HSE06+D3(BJ) run on α-quartz SiO2 in No. 152 finished: calculated minimum direct band gap = 7.877 eV; vs experimental value: SiO2 (P42/mnm): optical gap = 8.75 eV (single crystal, 290 K, optical absorption threshold)
AM05 run on InBP2 in No. 160 finished: N(E) within ~0.4 eV of EF = 0.088 states/eV per atom
PBE run on In4AsN3 in No. 215, neutral As vacancy (V_As), 32-atom simulation cell, with respect to the elemental phases finished: formation enthalpy = 0.56 eV
LDA run on BaAg2TiSe4 (barium silver titanium selenide) in No. 23, (001) slab, 4.2 Å thick layer finished: valence band maximum below the vacuum level = 5.71 eV
MACE-MPA-0 (machine-learned potential) run on Cu2GeSe3 in No. 9, (010) slab, 11.7 Å thick layer finished: surface energy γ = 0.37 J/m2
PBE run on CaV2O6 (calcium vanadium oxide) in No. 12, (010) slab, 5.5 Å thick layer finished: valence band maximum below the vacuum level = 7.45 eV
PBE run on TaSi3C4 in No. 215 finished: crystallographic density Dx = 5.609 g/cm^3, average nearest-neighbour interatomic distance = 1.945 Å, cell parameter a = 4.526 Å, average bond length from Si to its 4 closest atoms = 1.929 Å, average bond length from Ta to its 4 closest atoms = 2.061 Å
MACE-MPA-0 (machine-learned potential) run on VRuN (vanadium ruthenium nitride) in No. 119, (100) slab, 10.1 Å thick layer finished: surface energy γ = 1.35 J/m2
LAK run on In3GaAs2Sb2 in Pm, neutral In vacancy (site 2 of 3), 32-atom cell finished: N(E) within ~0.4 eV of EF = 0.197 states/eV per atom
PBE run on ordered Ga0.8Al0.2Sb in No. 160, (11-20) slab, 8.7 Å thick layer finished: valence band maximum below the vacuum level = 4.46 eV
MACE-MPA-0 (machine-learned potential) run on Ti2N2O in No. 36 finished: GH = 25.72 GPa, Young's modulus E in the Hill approximation = 68.69 GPa, ν (Hill average) = 0.335, longitudinal sound velocity vl (polycrystalline) = 6.138 km s⁻¹, polycrystalline shear wave velocity = 3.056 km s⁻¹, elastic-constant Debye temperature TD = 398.2 K
PBE run on ordered K0.25Rb0.75H in No. 221 finished: longitudinal sound velocity vl (polycrystalline) = 3.337 km s⁻¹, polycrystalline shear wave velocity = 2.033 km s⁻¹, elastic-constant Debye temperature TD = 223.3 K
PBE run on ordered In0.5Sc0.5N in No. 156, (11-20) slab, 5.3 Å thick layer finished: calculated minimum direct band gap = 1.172 eV
PBEsol run on In2GaSb3 in P3m1, (11-20) surface, 6.8 Å film finished: electron affinity = 4.53 eV
PBEsol run on HgGeSe2 in Pmn21 finished: E_f = -0.17 eV/atom
PBEsol run on PdNiSi2 in P21, (001) surface, 9.3 Å film finished: E_vac − EF = 4.58 eV